DFT results

wurtzite zinc(II) sulfide, -3.6% biaxial strain in the (11-20) plane
functional: GGA-PBE
average volume per atom: 19.4 Å³ per atom
measured: unstrained ZnS (P63mc): volume 19.81 Å³/atom (diffraction)